Simulation summary

Crystal; Symmetry; System; lab value; Functional; Remark; Result
rhombohedral Sb; R-3m; at 1 GPa; -; r2SCAN+SOC; doubtful; N(E) within ~0.2 eV of E_F 0.077 states/eV per atom
Ag3AuCu2Sn2; Amm2; -2.25% biaxial strain in the (001) plane, other dimensions held; -; DFT (PBE); -; calculated band gap 0.0 eV
InCd₃; Pm3̄m; -; -; PET-OMat-S (machine-learned potential); -; "C11 41.40 GPa; C12 29.95 GPa; C44 -2.36 GPa"
Ni₇Al₂Ge₂; P6̄m2; -; -; DFT (PBEsol); -; "length of lattice vector a 3.936 angstrom; c-axis length 9.799 angstrom; calculated density 7.707 g/cm³; avg. NN distance r_NN 2.349 angstrom; minimum first-shell distance around Ni 2.272 angstrom; longest Ni bond length in the first coordination shell 2.649 angstrom"
AgCu2Al3O6; C2/m; -1.5% biaxial strain in the (001) plane; -; DFT (PBEsol); -; effective mass of electrons 0.63 mₑ
KLaTi₂O₆; Amm2; -; -; MACE-MPA-0+D3(BJ) (machine-learned potential); doubtful; volume 12 A^3/atom
TaWCo₆; P4/mmm; -; -; TPSS; -; N(E) within ~0.2 eV of E_F 0.916 states/eV per atom
TaRuN₂; P6̄m2; -; -; DFT (PBE); -; volume 11 A^3/atom
WReS₂Te₂; P6̄m2; -; -; PBE+D3(BJ); -; formation energy from the elements -0.3 eV atom⁻¹
Hg₅SSe₃Te; Imm2; -; -; DFT (r2SCAN); -; formation energy from the elements -0.2 eV atom⁻¹
LaRhIn₅; P4/mmm; -; band gap 0 eV (a metal, no gap); WC; -; calculated band gap 0.0 eV
Ta₂ZrN₃; P6̄2m; -; -; DFT (PBE); -; bulk elastic modulus 279 GPa
tungstic oxide (WO₃); Cmcm; +1.2% [001] uniaxial strain; unstrained WO3 (P21/c): smallest direct gap 3.5 eV (direct optical gap, photoelectrochemical); PBE0@PBE; -; calculated minimum direct band gap 3.553 eV
ilmenite magnesium metastannate; -; pressurized to 2.5 GPa; -; TASK; -; calculated minimum direct band gap 4.875 eV
Re₂Mo₂SSe₇; P3m1; -; -; DFT (LDA); -; volume 19 A^3/atom
Y₂SrTiO₆; R32; -; -; MACE-MPA-0+D3(BJ) (machine-learned potential); -; volume 15 A^3/atom
α-quartz SiO2; P3121; +1.5% biaxial strain in the (0001) plane, other dimensions held; -; PET-OMat-S (machine-learned potential); -; "energy difference ΔE with respect to the unstrained lattice 1.740 meV/atom; average in-plane normal stress (+ tensile, − compressive) 1.359 GPa"
ordered GaP₀.₇₅Sb₀.₂₅; Cm; -; -; PBE0+D3(BJ)-ATM; -; calculated band gap 1.8 eV
YLuSi2O7; C2; -; -; DFT (PBEsol); doubtful: it includes the strain energy of another functional's geometry; formation energy from the elements -3.2 eV atom⁻¹
ordered PtGe₀.₅Si₀.₅; Pmn2₁; -; -; PET-OMat-S (machine-learned potential); -; volume 16 A^3/atom
Ge4SSe3; Pm; -; -; DFT (LDA); -; directionally averaged hole effective mass (harmonic mean) 1.475 mₑ
InB3N4; P-6m2; -; -; MACE-MPA-0 (machine-learned potential); doubtful: it includes the strain energy of another functional's geometry; formation energy from the elements 1.0 eV atom⁻¹
copper zinc tin selenide (Cu₂ZnSnSe₄); Aem2; -; Cu2ZnSnSe4 (kesterite, I-4): band gap 1.05 eV (direct, at zone centre, diffuse reflectance and transmission); DFT (LDA); -; calculated band gap 0.0 eV
GaScAl₂O₆; Imm2; -; -; DFT (PBEsol); -; "calculated density 4.703 g/cm³; avg. NN distance r_NN 1.880 angstrom; length of lattice vector a 5.174 angstrom; lattice constant b 7.429 angstrom; c-axis length 4.862 angstrom; average distance from the Ga site to its 5 nearest neighbors 1.995 angstrom"